First-principles data

Compound & Symmetry & Case & Method & Remark & Result & measured \\
\hline
gamma-Ge$_3$N$_4$ & - & +1.5% biaxial strain in the (001) plane & PET-MAD-S 1.6 (machine-learned potential) & - & strain energy 5.254 meV per atom; average in-plane stress (σ$_{xx}$ + σ$_{yy}$)/2 (tensile > 0) 5.594 GPa & - \\
trigonal Ag$_2$CuIn & No. 156 & - & GGA-PBEsol & doubtful: the k-mesh, or the interpolation on it, may be too coarse & N(E) within ~0.2 eV of E$_F$ 0.305 states/eV per atom & - \\
trigonal Au$_7$Ag$_3$Sn$_2$Bi$_3$ & No. 156 & - & GGA-PBE & - & N(E) within ~0.4 eV of E$_F$ 0.358 states/eV per atom & - \\
tetragonal Cu$_4$GaTaO$_8$ & No. 119 & - & AM05 & - & net magnetization 0.26 μB per atom & - \\
monoclinic IrPd$_3$Si$_4$ & No. 6 & at 8 GPa & GGA-PBE & - & mean atomic volume 14.3 Å³/atom & - \\
orthorhombic ordered ZnS$_{0.25}$Se$_{0.5}$Te$_{0.25}$ & No. 25 & +1% uniaxial strain along [100] & GGA-PBEsol & - & harmonic average of the effective mass of holes over crystal directions 0.234 m0; strain energy 0.498 meV per atom; uniaxial stress σ (positive in tension) 0.811 GPa & - \\
BSb & - & nanosheet, +1% biaxial strain in its plane & GGA-PBEsol & - & E$_{vac}$ − E$_{VBM}$ 4.61 eV & - \\
orthorhombic Al$_7$PAs$_6$ & No. 44 & -0.5% biaxial strain in the (001) plane & GGA-PBE & - & mean atomic volume 23.1 Å³/atom & - \\
fluorite-type AuIn$_2$ & - & - & GGA-PBE & - & N(E) within ~0.2 eV of E$_F$ 0.351 states/eV per atom; average Fermi velocity 11.51 10⁵ m/s; arithmetic mean of the Voigt and Reuss shear moduli 17.92 GPa; Hill-averaged Young's modulus 48.27 GPa; elastic constant C$_{11}$ 74.13 GPa; elastic constant C$_{12}$ 41.77 GPa & - \\
orthorhombic ordered Sn$_{0.5}$Ge$_{0.25}$Si$_{0.25}$ & No. 25 & -1.5% biaxial strain in the (001) plane & GGA-PBE & - & calculated band gap 0.00 eV & - \\
rhombohedral H$_2$ZrTeO$_6$ & No. 148 & at 8 GPa & GLLB-SC & - & electron effective mass 1.10 m0 & - \\
monoclinic Ba$_2$SrTi$_3$O$_9$ & No. 6 & - & rigid-ion Morse (force field) & doubtful & mean atomic volume 12.6 Å³/atom & - \\
orthorhombic Ge$_2$BiGa$_3$Se$_8$ & No. 21 & - & GGA-PBE & - & density ρ 5.801 g/cm³; average nearest-neighbor distance ⟨d$_{NN}$⟩ 2.583 Å; lattice constant a 7.979 Å; b lattice parameter 10.74 Å; length of lattice vector c 7.983 Å; mean bond length between the Ga site and its 6 nearest neighbours 2.711 Å & - \\
wurtzite CdS & No. 186 & -1.6% biaxial strain in the (0001) plane & PET-OMat-S (machine-learned potential) & - & strain energy 3.768 meV per atom; average in-plane stress (σ$_{xx}$ + σ$_{yy}$)/2 (tensile > 0) -1.451 GPa & - \\
hexagonal Tb$_3$NiAlS$_7$ & No. 173 & - & GGA-PBE & - & lattice constant a 9.581 Å; length of lattice vector c 6.173 Å & - \\
orthorhombic ordered W$_{0.25}$Mo$_{0.75}$O$_2$ & No. 65 & - & GGA-PBE & - & N(E) within ~0.4 eV of E$_F$ 0.312 states/eV per atom & - \\
SnO & - & nanosheet & PBE+SOC & - & E$_{vac}$ − E$_{VBM}$ 5.47 eV & - \\
rhombohedral ordered MgSn$_{0.5}$Ge$_{0.5}$O$_3$ & No. 146 & - & MACE-MPA-0+D3(BJ) (machine-learned potential) & - & bulk elastic modulus 182 GPa & - \\
tetragonal Tl$_2$Te$_5$ & No. 87 & - & PET-OMat-S (machine-learned potential) & - & arithmetic mean of the Voigt and Reuss shear moduli 10.54 GPa; Hill-averaged Young's modulus 26.34 GPa; elastic constant C$_{11}$ 29.02 GPa; elastic constant C$_{12}$ 3.92 GPa; elastic constant C$_{13}$ 14.42 GPa; elastic constant C$_{33}$ 44.64 GPa & - \\
rock-salt SnSb & No. 225 & +1% uniaxial strain along [001], other dimensions held & SCAN & - & N(E) within ~0.2 eV of E$_F$ 0.446 states/eV per atom; average Fermi velocity 13.99 10⁵ m/s; strain energy 1.227 meV per atom; uniaxial stress σ (positive in tension) 1.360 GPa & - \\
cubic ordered Sn$_{0.75}$Si$_{0.25}$C & No. 215 & - & DFT-LDA & - & formation energy per atom 0.58 eV/atom & - \\
cubic LiIrAl$_2$ & No. 225 & - & GGA-PBEsol & - & density ρ 7.805 g/cm³; average nearest-neighbor distance ⟨d$_{NN}$⟩ 2.596 Å; lattice constant a 5.995 Å; mean bond length between the Ir site and its 8 nearest neighbours 2.596 Å & a = 6.006 Å (diffraction) \\
tetragonal Pb$_3$Cd$_3$S$_2$Se$_4$ & No. 99 & +1.6% biaxial strain in the (110) plane, other dimensions held & r²SCAN & doubtful: the gap is so narrow that the bands may be crossed or inverted & calculated band gap 0.09 eV & - \\
monoclinic YInGa$_4$N$_6$ & No. 8 & +1.2% biaxial strain in the (010) plane & GGA-PBE & - & strain energy 2.889 meV per atom; average in-plane stress (σ$_{xx}$ + σ$_{yy}$)/2 (tensile > 0) 2.994 GPa & - \\
4H-SiC & No. 186 & - & DFT-LDA & - & mean atomic volume 10.1 Å³/atom & SiC (R3m): volume = 10.33 Å³/atom (diffraction) \\
alpha-TiO & No. 12 & -1% biaxial strain in the (001) plane & GGA-PBEsol & - & calculated band gap 0.00 eV & - \\
orthorhombic Pt$_2$TaSi & No. 26 & +0.75% uniaxial strain along [001] & GGA-PBE & - & mean atomic volume 16.0 Å³/atom & - \\
orthorhombic PdPtSi$_2$ & No. 31 & +3% biaxial strain in the (001) plane & rSCAN & - & N(E) within ~0.2 eV of E$_F$ 0.227 states/eV per atom & - \\
monoclinic AlB$_5$N$_3$P$_3$ & No. 8 & -2.4% biaxial strain in the (001) plane & DFT-LDA & - & calculated band gap 0.17 eV & - \\
monoclinic YIn$_4$N$_5$ & No. 12 & - & MACE-MPA-0 (machine-learned potential) & - & min. optical phonon freq. at Γ (imag. as negative) 94.06 cm⁻¹ & - \\
orthorhombic In$_4$O$_4$TeSe & No. 65 & on the lattice of Bi4O4TeSe & GGA-PBE & - & N(E) within ~0.2 eV of E$_F$ 0.292 states/eV per atom & - \\
Cu3Al5 & Pm & -1.2% biaxial strain in the (001) plane & revPBE+D3(BJ) & - & N(E) within ~0.2 eV of E$_F$ 0.293 states/eV per atom & - \\